Calculated properties

Crystal & Space group & System & Functional & Remark & Mean atomic volume [A^3/atom] & lab value \\
\hline
WHfO4 & P4/mmm, no. 123 & under biaxial strain of +1% in the (110) plane & DFT (PBEsol) & - & 10.2 & - \\
Pb3SnO4 & I4mm, no. 107 & under biaxial strain of +1.2% in the (001) plane & rev-vdW-DF2 & - & 19.9 & - \\
cubic CaZrO3 & Pm-3m & - & revPBE & - & 14.3 & volume 12.99 Å³/atom (diffraction) \\
CrBe2 & Fd-3m, no. 227 & 9 GPa & SevenNet-l3i5 (machine-learned potential) & - & 8.4 & - \\
FePt & P-6m2, no. 187 & - & SevenNet-0 (machine-learned potential) & - & 14.1 & FePt (P4/mmm): volume 13.70 Å³/atom (diffraction) \\
CuZnSSe & P3m1 & -2% biaxial strain in the (10-10) plane & DFT (PBE) & - & 20.2 & - \\
YCuCs2Br6 & Fm-3m, no. 225 & - & MACE-MPA-0 (machine-learned potential) & - & 34.4 & - \\
LiAuTa2O6 & R3 & - & DFT (PBE) & - & 11.9 & - \\
NiAs-type MoN & - & - & DFT (PBE) & - & 10.0 & MoN (P63mc): volume 10.01 Å³/atom (diffraction) \\
PbSrRu2O6 & Amm2 & - & MACE-MPA-0 (machine-learned potential) & - & 12.7 & - \\
GaCu2ScO4 & P-3m1, no. 164 & - & DFT (PBE) & - & 12.3 & - \\
ZnSiN2 & P3m1, no. 156 & - & PET-OMat-S (machine-learned potential) & - & 10.8 & - \\
ordered Hg0.5Mg0.5Se & P3m1, no. 156 & - & PET-OMat-S (machine-learned potential) & - & 28.8 & - \\
ZrNb2TiSi4 & Pmm2 & at 5 GPa & PET-OMat-S (machine-learned potential) & doubtful: this method may have relaxed the cell to another structure than the given one & 15.8 & - \\
orthorhombic PbCsBr3 & Pnma, no. 62 & - & DFT (PBEsol) & - & 36.7 & volume 39.83 Å³/atom (diffraction) \\
Sn2Au3Co3 & Pmm2, no. 25 & - & DFT (PBEsol) & - & 15.7 & - \\
ordered W0.5Mo0.5 & Cmmm, no. 65 & - & DFT (PBE) & - & 16.0 & - \\
AlBe & P-6m2, no. 187 & - & revPBE & - & 13.0 & - \\
Ni2In-type SnMn2 & - & +1% [1-100] uniaxial strain & PET-OMat-S (machine-learned potential) & - & 16.1 & unstrained SnMn2 (P63/mmc): volume 15.23 Å³/atom (diffraction) \\
V6NbBa4O16 & I-43m, no. 217 & - & PBE+U & - & 20.3 & - \\
BiSb3SeTe5 & Cm, no. 8 & under biaxial strain of -3% in the (001) plane & rev-vdW-DF2 & doubtful: it relaxed to a cell whose proportions differ from the given one's by over 8% & 31.4 & - \\
β-Ge3N4 & - & initialized in the P63 phase & DFT (PBEsol) & - & 12.4 & - \\
Mg2Zn3S4Se & R3m & - & DFT (PBEsol) & - & 21.2 & - \\
Te2SO9 & Cmmm & - & DFT (PBE) & - & 13.6 & - \\